Calculated properties

r²SCAN gives β-CrPO4 (Cmcm) a volume of 10 Å³ per atom. Experimentally, CrPO4 (Imma) has a volume of 11.74 Å³/atom (diffraction).

r²SCAN gives orthorhombic tin oxide (Sn2O) (Ibam, orthorhombic) a volume of 20 Å³ per atom.